Hg3Zn2Se5 [Cm], +3% uniaxial strain along [100] by DFT (PBEsol) → volume per atom 26.4 Å^3/atom
Ta2Hf5 [C2/m], on the lattice of Ta2Nb5 by mBEEF → mean density of states in a window of roughly ±0.2 eV centred on EF 1.144 states/eV per atom
NiRhCu3 [Imm2] by SevenNet-l3i5 (machine-learned potential) → B0 163 GPa
monoclinic Pb3Te2Br2 [C2/m], +1.5% biaxial strain in the (001) plane, other dimensions held by hybrid DFT (HSE06) → computed Eg^dir 1.605 eV, median energy of optical excitations 3.539 eV
CoPd4Ni2Cu [P4mm], +1% biaxial strain in the (001) plane by DFT (r2SCAN) → volume per atom 13.1 Å^3/atom
InNbO4 [Cc] by hybrid DFT (HSE06) → E − E(P2/c ordering) 63.84 meV/atom
orthorhombic AlTiO3 [Pnma], +1.5% biaxial strain in the (001) plane by DFT (r2SCAN) → magnetic moment 0.20 μB/atom
rhombohedral Sn5S2Se2Te [R3m] by mTASK (remark: doubtful) → direction-averaged hole mass mh (harmonic mean) 0.105 mₑ
monoclinic BiIn4As2Sb [C2] by DFT (r2SCAN) → E − E(P-4m2 ordering) 0.592 meV/atom
orthorhombic Cu2GeSe3 by DFT (r2SCAN) → volume per atom 21.6 Å^3/atom [measured: Cu2GeSe3 (Cc): volume 21.48 Å³/atom (293 K, diffraction)]
trigonal Pt2Sn2TiSe10 [P3m1], +2.4% uniaxial strain along [1-100] by r2SCAN+rVV10 → average strain perpendicular to the loading direction -0.895 %
cubic Cr2P [Fm-3m] by DFT (PBEsol) → formation energy per atom -0.09 eV per atom
hexagonal IrMn2N [P-6m2] by SevenNet-0 (machine-learned potential) (remark: without LO-TO splitting) → top zone-centre optical mode 543 cm^-1
triclinic HgZn2Te3 [P1] by r2SCAN+rVV10 → CBM effective mass 0.09 mₑ
B4 MgSe by DFT (PBEsol) → lattice constant a 4.219 angstrom, unit cell dimension c 6.782 angstrom, ρ_calc 3.280 g/cc, mean distance to the closest neighbouring atom 2.569 angstrom, minimum distance from Se to its nearest neighbors 2.569 angstrom, maximum first-shell bond length around selenium 2.576 angstrom [measured: a = 4.145, c = 6.723 Å (hexagonal); MgSe (rock salt, Fm-3m): density 4.21 g/cm³]
rhombohedral Mo5Nb2 [R-3m] by optPBE-vdW → mean density of states in a window of roughly ±0.2 eV centred on EF 0.526 states/eV per atom